First-principles data

alpha-Sn [Fd-3m, No. 227]
functional: PBEsol
volume: 35.0 Å3/atom
measured: volume = 34.19 Å³/atom (diffraction)

rock-salt NaCl, under an applied pressure of 6 GPa
functional: PBE
volume: 19.4 Å3/atom
measured: NaCl (Fm-3m) at ambient pressure: volume = 21.99 Å³/atom (293 K, diffraction)

TiTaC [R3m, No. 160]
functional: MACE-MPA-0 (machine-learned potential)
volume: 13.5 Å3/atom

Ti2VC3 [I4/mmm]
functional: PBEsol
volume: 9.5 Å3/atom

Al3P2Sb [Imm2, No. 44]
functional: TPSS
volume: 23.4 Å3/atom

B2 AlRu [Pm-3m, No. 221]
functional: r2SCAN
volume: 13.3 Å3/atom
measured: volume = 13.39 Å³/atom (diffraction)

rock-salt MgS, (001) in-plane biaxial strain of +1%
functional: PBEsol
volume: 17.6 Å3/atom
measured: unstrained MgS (Fm-3m): volume = 17.61 Å³/atom (diffraction)

CdZnSe2 [P-4m2, No. 115], under an applied pressure of 4 GPa
functional: Stillinger-Weber (force field)
volume: 23.6 Å3/atom

In2ScN3 [P-3m1, No. 164]
functional: PBE
volume: 12.4 Å3/atom

BaRu2P2 [I4/mmm, No. 139]
functional: PBEsol
volume: 19.2 Å3/atom

GaBSb2 [P-4m2]
functional: PBE
volume: 24.0 Å3/atom

WC-type VN
functional: PET-OMAD-S (machine-learned potential)
volume: 8.3 Å3/atom
measured: VN (Fm-3m): volume = 8.79 Å³/atom (diffraction)

rhombohedral KNbO3, under an applied pressure of 2 GPa
functional: r2SCAN+rVV10
volume: 12.7 Å3/atom
measured: KNbO3 (P4mm) at ambient pressure: volume = 12.98 Å³/atom (diffraction)

D022 TaAl3 [I4/mmm]
functional: LDA
volume: 15.2 Å3/atom
measured: volume = 15.75 Å³/atom (293 K, diffraction)

hcp Hf
functional: PET-OMat-S (machine-learned potential)
volume: 22.4 Å3/atom
measured: volume = 22.38 Å³/atom (diffraction)

NbP [I4_1md, No. 109]
functional: PBE
volume: 16.0 Å3/atom

W2N [I4_1/amd, No. 141]
functional: PBEsol
volume: 11.9 Å3/atom

fluorite-type AuGa2
functional: PBE
volume: 19.8 Å3/atom
measured: volume = 18.57 Å³/atom (diffraction)

B2 YAg
functional: LDA
volume: 22.2 Å3/atom
measured: volume = 23.52 Å³/atom (diffraction)

cubic RbZnF3
functional: r2SCAN
volume: 13.9 Å3/atom
measured: RbZnF3 (P63/mmc): volume = 14.50 Å³/atom (diffraction)

rutile GeO2, rutile-type starting structure
functional: LDA
volume: 9.1 Å3/atom
measured: volume = 9.23 Å³/atom (diffraction)

CdHgSe2 [R3m]
functional: PBEsol
volume: 28.6 Å3/atom

NbCoCuAl [P4mm, No. 99]
functional: MACE-MPA-0 (machine-learned potential)
volume: 13.4 Å3/atom

GaAlN2 [P3m1, No. 156], (0001) in-plane biaxial strain of +3%
functional: rSCAN
volume: 11.5 Å3/atom

HfSiC2 [P3m1]
functional: PBE
volume: 13.2 Å3/atom

scheelite-type PbMoO4
functional: PET-OMAD-S (machine-learned potential)
volume: 14.7 Å3/atom
measured: volume = 14.88 Å³/atom (diffraction)

K2S [Fm-3m], at 6 GPa
functional: r2SCAN+D3(BJ)
volume: 27.3 Å3/atom
measured: K2S (Fm-3m) at ambient pressure: volume = 33.65 Å³/atom (diffraction)

CuPt-ordered InAlP2 [R3m]
functional: rev-vdW-DF2
volume: 23.4 Å3/atom

δ-TiH2 [Fm-3m], -1% biaxial strain in the (001) plane
functional: PET-MAD-S 1.6 (machine-learned potential)
volume: 7.2 Å3/atom
measured: unstrained TiH2 (Fm-3m): volume = 7.25 Å³/atom (diffraction)

MgZnSSe [P3m1, No. 156], (0001) in-plane biaxial strain of -1%
functional: WC
volume: 22.8 Å3/atom

AgNiAl3 [P3m1, No. 156]
functional: EAM (force field)
volume: 17.1 Å3/atom

β-LiAl [Fd-3m, No. 227]
functional: PET-OMat-S (machine-learned potential)
volume: 15.9 Å3/atom